Calculated properties

1. La1 Ni1 Zn1 in P-62m, (10-10) surface plane, thickness t = 6.2 Å: PBE E_vac − EF 2.1 eV
2. Co1 Cu1 in P-6m2, (11-20) surface plane, thickness t = 5.0 Å: MACE-MPA-0 (machine-learned potential) surface energy per unit area 1.8 J/m²
3. HfTiCl8 in P-1: SevenNet-0+D3(BJ) (machine-learned potential) B0 13 GPa
4. Ta3NbC4 in Pmmm, neutral C vacancy (site 1 of 3), 32-atom cell: PBEsol mean radial displacement of the defect's first coordination shell (positive outward) 0.062 Å, maximum displacement of a host atom from its unrelaxed position 0.070 Å
5. Pt3 S1 Se7 Ti1 in Pm, neutral Se vacancy (site 6 of 7), relative to the pure elements, supercell of 24 atoms: MS2 (remark: doubtful: it includes the strain energy of another functional's geometry) defect formation enthalpy ΔHf 1.8 eV
6. TlGaTe2 in I4/mcm, Cd substituting for Ga, 1 in 8: r2SCAN computed maximum gap around the Fermi energy 0.715 eV, computed E_gap (HOMO-LUMO) 0.000 eV [expt.: undoped TlGaTe2 (I4/mcm): band gap 1.2 eV (indirect)]
7. GeSnPCl in R3m, (11-20) surface, 7.8 Å film: PBEsol VBM depth below vacuum 4.7 eV
8. Fe2P-type Pt2Ge, (10-10) surface plane, thickness t = 5.9 Å: PW91 (remark: doubtful: it includes the strain energy of another functional's geometry) surface energy per unit area 1.3 J/m²
9. C1 N7 Si6 in Pm, two solute atoms far from each other: r2SCAN net μ_spin per cell 2 Bohr magnetons, largest on-site spin moment 0.389 Bohr magnetons
10. Fe1 Ni1 Si2 in P21, (001) surface plane, thickness t = 4.5 Å: PBE (remark: doubtful) electron affinity (EA) 4.8 eV
11. Mg1 O3 Zn2 in P63mc, substitutional Ga impurity at the Zn site (site 2 of 2), site fraction 1/12: PBE computed E_gap (HOMO-LUMO) 0.000 eV
12. C3 Ge1 Si4 in Amm2, substitutional Sb impurity at the Ge site, site fraction 1/4: PBEsol electronic DOS in a window of about ±0.4 eV centered on the Fermi energy 0.108 states/eV per atom
13. tetragonal BaSnF4, isolated sheet, 2-layer-thick film: PBE+D3(BJ) energy of cleavage 0.3 J/m²
14. Ni2 Pt1 in I4/mmm, (110) surface plane, thickness t = 9.3 Å: PBEsol E_vac − EF 5.3 eV
15. MnP-type NiSi in Pnma, (001) surface, 8.3 Å film: r2SCAN surface energy per unit area 2.1 J/m²
16. xenotime-type ScPO4: PBE length of lattice vector a 6.669 Å, cell length c 5.830 Å [expt.: a = 6.578, c = 5.796 Å (tetragonal)]
17. tetragonal GeO2, (101) surface plane, thickness t = 7.3 Å: LDA (remark: doubtful: it includes the strain energy of another functional's geometry) surface energy per unit area 1.9 J/m²
18. MgCdF4 in Cmmm, O substituting for F (4-fold site), under +1.5% of biaxial strain in the (010) plane ({110} on the underlying tetragonal axes), 25% O: HSE06@PBE (remark: doubtful) computed maximum gap around the Fermi energy 3.215 eV
19. bcc Fe in Im-3m: PBEsol magnetic moment 2.2 Bohr magnetons per atom [expt.: saturation moment per atom 2.22 μB (magnetization)]
20. In3GaO6 in R3, Zn substituting for In (site 3 of 3), 1 in 12: PBEsol substitutional energy 2.5 eV
21. TiNbSi4 in F222, neutral Si vacancy (10-fold site), 36-atom cell: PBEsol mean radial displacement of the defect's first coordination shell (positive outward) -0.030 Å, maximum displacement of a host atom from its unrelaxed position 0.120 Å
22. ordered InSe0.5S0.5 in P-6m2: PBE+D3(BJ) length of lattice vector a 3.945 Å, cell length c 16.42 Å
23. Cd1 F1 N1 Zn1 in P3m1, (11-20) surface plane, thickness t = 6.8 Å: PBE electron affinity (EA) 4.7 eV
24. Si1 Ti1 in Pnma, substitutional Zn impurity at the Si site, biaxial ε∥ = +2.4% on (100), 25% Zn: PBE electronic DOS in a window of about ±0.4 eV centered on the Fermi energy 0.666 states/eV per atom